First-principles data

Compound & Space group & Case & Method & Result & experiment \\
\hline
Cs$_{2}$RhF$_{4}$Cl$_{2}$ & I4/mmm & neutral Cs vacancy, 36-site supercell & DFT-PBEsol & net spin moment of the cell 5 μB; largest spin moment on one atom 0.704 μB & - \\
RbCl$_{3}$ & R$\bar{3}$m & - & PET-OMAD-S (machine-learned potential) & formation energy -1.06 eV per atom & - \\
Mg$_{5}$HfAg$_{4}$ & P4/mmm & neutral Mg vacancy (site 2 of 3), 40-site supercell & BEEF-vdW & density of states within about 0.4 eV of the Fermi level 0.479 states/eV per atom & - \\
Pd$_{4}$Te & P$\bar{4}$2$_{1}$c & (001) surface plane, 14.4 Å thin film & r2SCAN+SOC & work function 4.73 eV & - \\
Ni$_{4}$CuAl$_{3}$ & P4/mmm & (110) surface plane, 4.1 Å thin film & DFT-HSE06 & computed band gap 0.00 eV & - \\
SrLaSi$_{3}$ & Cmcm & - & DFT-r2SCAN & lattice constant a 4.610 Å; lattice constant b 25.56 Å; lattice constant c 4.048 Å & - \\
MgScNi & P4/mmm & (110) surface plane, 4.5 Å thin film & DFT (LDA) & work function 3.64 eV & - \\
Fe$_{3}$PdNi$_{4}$ & Pmma & substitutional Ru on the Fe site (site 3 of 3), 1 in every 12 substituted & DFT-r2SCAN & lattice constant a 8.305 Å; lattice constant b 5.138 Å; lattice constant c 4.401 Å; mean distance from the doped site to its 12 nearest neighbours 2.577 Å; change in volume per atom 0.868 % & - \\
YNi$_{4}$As$_{2}$ & P4$_{2}$/mnm & (001) surface plane, 9.3 Å thin film & DFT-HSE06 & computed band gap 0.00 eV & - \\
ordered Ge$_{0.75}$Si$_{0.25}$ & I$\bar{4}$2d & (110) surface plane, 15.9 Å film with H-terminated surfaces & DFT-r2SCAN & ionization energy 4.45 eV & - \\
Sr$_{2}$PdAg & P4/mmm & - & DFT-HSE06 & density of states within about 0.4 eV of the Fermi level 0.433 states/eV per atom & - \\
delafossite silver aluminum oxide & R$\bar{3}$m & substitutional Ru on the Al site, 1 in every 7 substituted & DD-r2SCANH & computed widest gap near the Fermi level 2.212 eV; computed gap between filled and empty levels 2.212 eV; net spin moment of the cell 1 μB; largest spin moment on one atom 0.877 μB & undoped AgAlO2 (3-layer polytype, R-3m): band gap 3.2 eV (powder, diffuse reflectance) \\
Pb2CGe & R3m & (11-20) surface, 6.1 Å film & DFT-PBEsol & computed band gap 0.00 eV & - \\
Pt$_{3}$Cu$_{2}$ & P4/m & (110) surface plane, 12.9 Å thin film & DFT-HSE06 & density of states within about 0.2 eV of the Fermi level 0.577 states/eV per atom & - \\
RuGeSi & P4/nmm & (001) surface, 16.1 Å film & r2SCAN+SOC & surface energy 1.15 J/m² & - \\
Ga$_{2}$B$_{3}$P$_{5}$ & Imm2 & substitutional S on the P site (next to 1 B), 1 in every 15 substituted & SevenNet-l3i5 (machine-learned potential) & substitution energy -0.41 eV & - \\